Calculated properties

HgCdTe2 [Pmc2_1] / HSE06 hybrid DFT / calculated minimum direct band gap 0.76 eV
Cs3TlPoS [P-1] / HSE06 hybrid DFT / calculated minimum direct band gap 2.47 eV
TaI4Br [I4] / HSE06 hybrid DFT / calculated minimum direct band gap 2.11 eV
Ca2MgMoO6 [P2_1/c] / r²SCANh / calculated minimum direct band gap 3.88 eV / calculated density 4.31 g/cc / decomposition energy (negative if stable) 4 meV per atom
IrTcCl6 [P-31m] / r²SCAN+rVV10 / calculated minimum direct band gap 0.59 eV
TlNbOBr4 [P4] / HSE06 hybrid DFT / calculated minimum direct band gap 2.52 eV
NaGa2H7 [C2/c] / r2SCAN meta-GGA / calculated minimum direct band gap 5.15 eV
molybdenum trifluoride [Pnma] / HSE06 hybrid DFT / calculated minimum direct band gap 4.01 eV / calculated density 4.12 g/cc [experimental value: MoF3 (VF3 type, rhombohedral, R-3c): density = 4.64 g/cm³ (powder, directly observed density, not X-ray)]
Na8O(PO4)2 [R-3] / HSE06 hybrid DFT / calculated minimum direct band gap 3.75 eV
zinc hydroxide [P2_1] / HSE06 hybrid DFT / calculated minimum direct band gap 4.33 eV
RbMnGa2O5 [Ama2] / r²SCAN+U / calculated minimum direct band gap 2.34 eV
K2PtTe [Cmcm] / HSE06 hybrid DFT / calculated minimum direct band gap 0.74 eV
SrCaSc2O5 [C2/m] / DFT (PBE) / calculated minimum direct band gap 3.07 eV
silver chromium thiophosphate [P2/c] / r2SCAN meta-GGA / calculated minimum direct band gap 1.62 eV [experimental value: optical gap = 1.32 eV (300 K, absorption onset from transmission and reflection)]
BaCd2TlSb3 [Imm2] / HSE06 hybrid DFT / calculated minimum direct band gap 0.59 eV
Ag4GeTe3 [R-3m] / DFT (PBE) / calculated minimum direct band gap 0.13 eV
KAg2Br3 [P-4m2] / HSE06 hybrid DFT / calculated minimum direct band gap 3.07 eV
Rb2AgVS4 [Fddd] / HSE06 hybrid DFT / calculated minimum direct band gap 2.23 eV
CaBiO2I [P2_1/m] / r²SCAN+rVV10 / calculated minimum direct band gap 3.83 eV
fergusonite yttrium niobate [C2/c] / HSE06 hybrid DFT / calculated minimum direct band gap 5.44 eV / calculated density 5.56 g/cc [experimental value: band gap = 4.56 eV (monoclinic fergusonite, powder, 300 K, diffuse reflectance), density = 5.52 g/cm³]
KTiO2 [I-42d] / r²SCAN+U / calculated minimum direct band gap 1.72 eV
Ba2AuP [R-3m] / HSE06 hybrid DFT / calculated minimum direct band gap 1.19 eV
ScGa(BO3)2 [R-3] / HSE06 hybrid DFT / calculated minimum direct band gap 6.67 eV
Cs2AgMoCl6 [Fm-3m] / HSE06 hybrid DFT / calculated minimum direct band gap 2.79 eV